Simulation summary

| Compound | Symmetry | System | Method | Volume [Å³/atom] | experiment |
|---|---|---|---|---|---|
| Ge1 Se1 Sn1 Te1 | Cm | - | PBEsol | 26.2 | - |
| SnSiGe2 | P3m1 | +2.4% uniaxial strain along [11-20] | r2SCAN | 25.4 | - |
| antifluorite rubidium telluride | - | - | PBEsol | 50.1 | - |
| Cu1 S3 Ta1 | Pnma | +1.5% biaxial strain in the (001) plane | PBEsol | 19.4 | unstrained Cu1 S3 Ta1 (Pnma): volume 19.80 Å³/atom (diffraction) |
| Cl1 Li4 P1 | R-3m | - | MACE-MPA-0 (machine-learned potential) | 19.3 | - |
| C1 W1 Zr1 | P4₂/mcm | - | PBEsol | 13.1 | - |
| Ga1 In1 Sb2 | P3m1 | -1.5% uniaxial strain along [1-100] | PBE | 33.0 | - |
| boron phosphide | P6₃/mmc | +1% uniaxial strain along [1-100] | LDA | 15.5 | unstrained BP (F-43m): volume 11.68 Å³/atom (diffraction) |
| Cd1 Pb4 Se5 | I4/mmm | - | LDA | 27.0 | - |
| As2 Cd1 K4 | R-3m | - | PBEsol | 37.5 | volume 38.42 Å³/atom (diffraction) |
| Bi1 Se3 | P4/mmm | - | PET-OMAD-S (machine-learned potential) | 24.9 | - |
| Fe2 Ni2 Pd3 Pt1 | Pmm2 | +0.8% biaxial strain in the (001) plane | SevenNet-l3i5 (machine-learned potential) | 13.7 | - |